Q: What does DFT-PBEsol give for cubic MgZr3C (Pm-3m, #221)?
A: The Poisson's ratio (Hill average) is 0.222, the longitudinal speed of sound in a polycrystal is 6.675 km/s, the transverse speed of sound in a polycrystal is 3.992 km/s and the elastic Debye temperature is 493.5 K.

Q: What does HSE06+D3(BJ) give for monoclinic C20H28Br2O4 (P21/c, #14) (remark: doubtful: the cell isn't fully relaxed)?
A: The calculated band gap is 5.02 eV.

Task: estimate the DFT-r2SCAN result for monoclinic Ga3Al2N4Sb (Cm, #8) (+3% biaxial strain in the (001) plane).
Answer: calculated band gap 0.00 eV

Task: estimate the mBJ result for cubic perovskite AgNiF3 (remark: doubtful).
Answer: hole mass (harmonic mean over directions) 7.888 m_e

Q: What does PET-OMat-S (machine-learned potential) give for Lu4FeZn3 (P4/mmm) (on the lattice of Sc4FeZn3)?
A: The elastic constant C44 is 58.32 GPa, the Poisson's ratio (Hill average) is 0.322, the longitudinal speed of sound in a polycrystal is 3.952 km/s, the transverse speed of sound in a polycrystal is 2.027 km/s and the elastic Debye temperature is 258.3 K.

As measured, unstrained PbTe (Fm-3m) has a volume of 33.90 Å³/atom (diffraction).
Task: estimate the SCAN result for hexagonal PbTe (P63/mmc, #194) (+1% uniaxial strain along [0001]).
Answer: volume 34.7 Å³/atom

Task: estimate the DFT-PBEsol result for In2Sn7 (P-31m).
Answer: volume 26.4 Å³/atom

Task: estimate the r2SCAN+D3(BJ) result for triclinic C4H12F4O2Se2Sn2 (P-1, #2) (at 2 GPa).
Answer: change in volume -10.37 %

Q: What does DFT-HSE06 give for trigonal Ga2BNAs2 (P3m1, #156)?
A: The calculated band gap is 0.00 eV.

Task: estimate the PET-OMAD-S (machine-learned potential) result for orthorhombic TiIrSi (Pnma, #62) (-0.5% uniaxial strain along [001]).
Answer: energy relative to the unstrained cell 0.315 meV/atom and uniaxial stress, positive in tension -1.377 GPa

Task: estimate the DFT (LDA) result for Sn4S5Te3 (P3m1) (remark: doubtful: it includes the strain energy of another functional's geometry).
Answer: formation energy -0.31 eV/atom

Q: What does DFT-PBEsol give for tetragonal La3Ni2 (I4/mmm, #139)?
A: The volume is 24.2 Å³/atom.

Q: What does PBEsol+DMFT give for tetragonal Mn3CoNi4 (P4/mmm, #123)?
A: The calculated band gap is 0.00 eV.

Q: What does DFT-PBEsol give for trigonal AgCoRhF6 (P312, #149)?
A: The largest spin moment on one atom is 2.599 μB and the median energy of the optical transitions is 5.216 eV.

Q: What does DFT-PBEsol give for MgFeSn (P4/nmm) (spins up-down-up-down)?
A: The largest spin moment on one atom is 2.102 μB, the energy relative to the parallel start is 79.29 meV per Fe atom and the density of states within about 0.4 eV of the Fermi level is 0.867 states/eV per atom.

Task: estimate the DFT-r2SCAN result for CaAu5 (P6/mmm) (remark: doubtful).
Answer: density of states within about 0.2 eV of the Fermi level 0.312 states/eV per atom

Task: estimate the DFT-r2SCAN result for SrSO (Imm2).
Answer: formation energy -1.92 eV/atom

Task: estimate the PBEsol+DMFT result for trigonal In2CoAu3Sn3 (P3m1, #156) (remark: not the ground state).
Answer: largest lasting moment of a d shell in the paramagnet 1.786 μB and largest instantaneous moment of a d shell 1.911 μB

Task: estimate the optB88-vdW result for cubic BaCaTaNbO6 (F-43m, #216) (+1% uniaxial strain along [001]).
Answer: volume 13.7 Å³/atom

Task: estimate the DFT (LDA) result for cubic Sn (Pm-3n, #223) (remark: doubtful: the k-mesh, or the interpolation on it, may be too coarse).
Answer: density of states within about 0.2 eV of the Fermi level 0.615 states/eV per atom

Task: estimate the DFT-r2SCAN result for monoclinic Pd5Ag (C2/m, #12) (-1% biaxial strain in the (001) plane).
Answer: density of states within about 0.2 eV of the Fermi level 1.577 states/eV per atom, energy relative to the unstrained cell 2.604 meV/atom and mean in-plane stress, positive in tension -2.947 GPa

Q: What does r2SCAN+D3(BJ) give for monoclinic Hf2TiS4Se2 (Cm, #8)?
A: The hole mass (harmonic mean over directions) is 0.298 m_e.

Task: estimate the EAM (force field) result for tetragonal Mo2Co (I4/mcm, #140) (remark: without LO-TO splitting).
Answer: highest zone-center phonon 347 cm-1

Task: estimate the DFT-r2SCAN result for monoclinic Co2Cu3Ni3 (Pm, #6).
Answer: volume 10.9 Å³/atom

Measurements on LiLuO2 (I41/amd) find a = 4.37, c = 9.95 Å (tetragonal, α-LiFeO2 type, X-ray diffraction).
Q: What does DFT-HSE06 give for tetragonal LiLuO2 (I41/amd, #141)?
A: The lattice constant a is 4.359 Å, the lattice constant c is 10.16 Å, the density is 7.360 g/cm³, the mean distance to the nearest neighbour is 2.197 Å, the shortest distance from Lu to its first shell of neighbours is 2.197 Å and the longest distance from Lu to its first shell of neighbours is 2.264 Å.

When CdTe (F-43m) is measured, the volume is 34.01 Å³/atom (diffraction).
Q: What does vdW-DF2 give for hexagonal CdTe (P6422, #181)?
A: The volume is 35.6 Å³/atom.

Q: What does DFT-HSE06 give for tetragonal AuAl3In2Se8 (P-4, #81) (on the lattice of AgAl3In2Se8)?
A: The calculated smallest direct gap is 1.676 eV and the median energy of the optical transitions is 6.200 eV.

Task: estimate the PET-OMAD-S (machine-learned potential) result for tetragonal CaAuAs (P4/nmm, #129).
Answer: formation energy -0.73 eV/atom

Task: estimate the PET-OMat-S (machine-learned potential) result for orthorhombic Na2CuBr4 (Cmmm, #65).
Answer: volume 29.0 Å³/atom

Task: estimate the DFT-PBEsol result for monoclinic MgSbTe2Br (C2/m, #12) (on the lattice of MgSbTe2I).
Answer: elastic Debye temperature 159.3 K

Task: estimate the HISS result for trigonal Li14Mn2O9 (P-3, #147).
Answer: volume 9.2 Å³/atom

Q: What does DFT-PBEsol give for tetragonal MnCo2Tl3 (P4/mmm, #123)?
A: The magnetic moment is 0.79 μB/atom.